Simulation summary

* InAgLi₂(110) (F-43m), 11.5 Å film: WC (remark: doubtful: it includes the strain energy of another functional's geometry) surface energy σ 0.87 J/m^2
* 4H-germanium(0001), 20.0 Å film, hydrogen-capped: PET-OMAD-S (machine-learned potential) γ (relative to bulk and molecular H₂) 0.272 J/m^2
* SnIn₃Au₂ (R-3m): SevenNet-l3i5 (machine-learned potential) E_f -0.22 eV/atom
* BiBa₃NaO₆ (R-3c): MACE-MPA-0 (machine-learned potential) E_f -2.20 eV/atom
* Sb₄Sn₃Ge₅ (P2): PBEsol density ρ 7.021 g cm⁻³, ⟨dNN⟩ 2.859 angstrom, cell parameter a 3.064 angstrom, b-axis lattice constant 23.82 angstrom, lattice constant c 4.192 angstrom, lattice angle β of the conventional cell 111.2 degrees
* Ni2GeSi (P21/m), (001) surface, 17.3 Å film: PET-OMat-S (machine-learned potential) surface energy σ 1.25 J/m^2
* NiRuGe₄ (R-3m): PBEsol E_f -0.17 eV/atom
* CsCdBr3 (P63/mmc), Ag substituting for Cd, 1 in 6: HSE06 calculated widest gap in the density of states around EF 2.538 eV, calculated occupied-unoccupied gap 1.170 eV, largest local magnetic moment (spin contribution) 0.302 Bohr magnetons; vs expt.: undoped CsCdBr3 (P63/mmc): optical gap 4.1 eV (experimental value quoted from earlier work)
* MoTiSi₄ (F222): PBEsol (remark: doubtful: it includes the strain energy of another functional's geometry) E_f -0.61 eV/atom
* Ta2CSe (Imm2), (010) surface, 4.8 Å film: LDA electron work function 4.88 eV
* NiPt₂Fe(110) (P4/mmm), 5.8 Å film: EAM (force field) surface energy σ 2.57 J/m^2
* Ga₂InAl₅N₆As₂ (Imm2): PBEsol mean interatomic distance between aluminum and its 3 nearest neighbouring atoms 1.960 angstrom
* MgGaAlSe4 (I-4), neutral Ga-on-Al antisite, 35-atom cell, from the pure elements: r2SCAN (remark: doubtful: it includes the strain energy of another functional's geometry) E_f 0.80 eV
* Zr₈C₃N₅ (P1), neutral antisite C on the N sublattice (C(N)) (site 5 of 5), 32-atom cell, from the pure elements: PBEsol E_f 2.09 eV
* Ga₅P₂As₃(100) (Imm2), 7.9 Å film: PBE calculated E_gap 1.13 eV; vs expt.: bulk GaAs0.6P0.4 (alloy, F-43m): band gap 1.91 eV (300 K)
* MoHfO₅ (Pmn2₁): PET-MAD-S 1.6 (machine-learned potential) lowest q = 0 optical phonon frequency ν_opt (minus sign if imaginary) -125.3 cm-1
* Zn₄CdSSe₄ (Cm), neutral Se interstitial (Seᵢ), 30-atom cell: PBEsol calculated widest gap in the density of states around EF 0.940 eV, calculated occupied-unoccupied gap 0.940 eV
* GeSc₂SeTe₃ (Imm2): HSE06 calculated E_gap 0.97 eV
* In₆As₅Sb(010) (Cm), 6.5 Å film: RPBE+D3 (remark: doubtful: it includes the strain energy of another functional's geometry) surface energy σ 0.61 J/m^2
* WNb₃S₄Te₄ (R3m): PBE+D3(BJ) ω_max(Γ) of the simulation cell 358.2 cm-1
* VHf₃Se₈ (C2/m), atomically thin sheet, 1 layer: PET-OMat-S (machine-learned potential) (remark: doubtful: it includes the strain energy of another functional's geometry) E_f -1.14 eV/atom
* Ba3SrSn4O8 (P1): SevenNet-l3i5+D3(BJ) (machine-learned potential) polycrystalline shear modulus in the Voigt-Reuss-Hill approximation 22.64 GPa, modulus of elasticity (Hill average) 58.36 GPa, ω_max(Γ) of the simulation cell 481.4 cm-1, mixing energy relative to BaSnO₂ and SrSnO₂ in the P21/c structure 4.434 meV atom⁻¹, νH 0.289, longitudinal wave velocity of the polycrystalline aggregate 3.578 km s⁻¹
* Ge₂SSe (Pmc2₁), atomically thin sheet, 4 layers: rev-vdW-DF2 ⟨dNN⟩ 2.488 angstrom, thickness between the outermost atoms 18.79 angstrom, mean interlayer d-spacing 5.388 angstrom
* Al₃Ga₄PAs₆ (R3m): PBEsol polycrystalline shear modulus in the Voigt-Reuss-Hill approximation 42.45 GPa, modulus of elasticity (Hill average) 106.5 GPa, elastic modulus C11 136.6 GPa, elastic modulus C12 44.10 GPa
* SrIn₃ (P6₃/mmc): WC (remark: doubtful) DOS near EF (about ±0.2 eV) 0.486 states/eV per atom
* PbO-type iron monotelluride, atomically thin sheet, 2 layers: rev-vdW-DF2 DOS near EF (about ±0.2 eV) 0.674 states/eV per atom, spin polarization around the Fermi energy 11.10 %, largest local magnetic moment (spin contribution) 1.992 Bohr magnetons
* hexagonal yttrium oxide sulfide(11-20) (P-3m1), 3.8 Å film: PBE surface energy σ 1.01 J/m^2
* WMo3S6Se2 (P3m1), N substituting for Se (site 2 of 2), 25% N: PBE (remark: doubtful) total spin moment ms of the cell 0.280 Bohr magnetons, largest local magnetic moment (spin contribution) 0.136 Bohr magnetons
* C54 titanium disilicide: PBEsol cell parameter a 4.762 angstrom, b-axis lattice constant 8.182 angstrom, lattice constant c 8.496 angstrom, density ρ 4.175 g cm⁻³, ⟨dNN⟩ 2.523 angstrom, minimum distance between any two atoms 2.516 angstrom; vs expt.: a = 4.8, b = 8.268, c = 8.552 Å (diffraction, on the paper's own axes), density 4.15 g/cm³ (orthorhombic, theoretical density)
* Ni₄GeSi₃ (R3), Pb at the Ge position (Pb(Ge)), 1 in 4: PBEsol energy of substitution 2.22 eV
* Al₅PAs₄ (Imm2): r2SCAN (remark: doubtful: it includes the strain energy of another functional's geometry) E_f -0.65 eV/atom
* γ-titanium monoaluminide, neutral vacancy on the Al sublattice (V(Al)), 32-atom cell, Ti-rich: PBE E_f 1.90 eV